- Nb5C2 (P-1), V_Nb[0] defect (site 2 of 3), 28-atom supercell: r²SCAN+D3(BJ) D(E) averaged from about 0.4 eV below to about 0.4 eV above EF 0.620 states/eV per atom
- GaSnTe (R-3m): rVV10 D(E) averaged from about 0.2 eV below to about 0.2 eV above EF 0.157 states/eV per atom, GH 12.36 GPa, Young's modulus E in the Hill approximation 32.28 GPa, elastic tensor component C11 48.50 GPa, elastic tensor component C12 20.88 GPa, elastic tensor component C13 17.11 GPa
- In2AsSb (I-42d): HSE06 theoretical largest energy gap near the Fermi level 0.218 eV, theoretical gap between the highest occupied and lowest unoccupied levels 0.218 eV; vs observed: InAs0.50Sb0.50 (alloy, zinc blende, F-43m): band gap = 0.11 eV (film, 5 K, magneto-infrared transmission)
- beta-BiTaO4, Zr_Ta defect (site 2 of 2), substitution level 1/4: BLYP net spin magnetization integrated over the cell 0.917 Bohr magnetons, maximum spin magnetic moment on a single atom 0.193 Bohr magnetons
- InSeS (P21/c), Cd_In defect, substitution level 1/8: optB88-vdW theoretical largest energy gap near the Fermi level 1.216 eV, theoretical gap between the highest occupied and lowest unoccupied levels 0.000 eV
- α-CaF2, K_Ca defect, 6.25% K-doped: r²SCAN (remark: doubtful: the moment doesn't fit the electron count, so bands are partly filled on this k-mesh) theoretical largest energy gap near the Fermi level 7.944 eV, theoretical gap between the highest occupied and lowest unoccupied levels 0.000 eV; vs observed: undoped CaF2 (Fm-3m): band gap = 12.0 eV (approximate value)
- V4Ru8GaSi3 (Pmmm): r²SCAN magnetization M 0.17 μB per atom
- RbHgBiBr6 (P312), F_i[0] defect, 27-atom supercell: LDA theoretical largest energy gap near the Fermi level 1.977 eV, theoretical gap between the highest occupied and lowest unoccupied levels 0.000 eV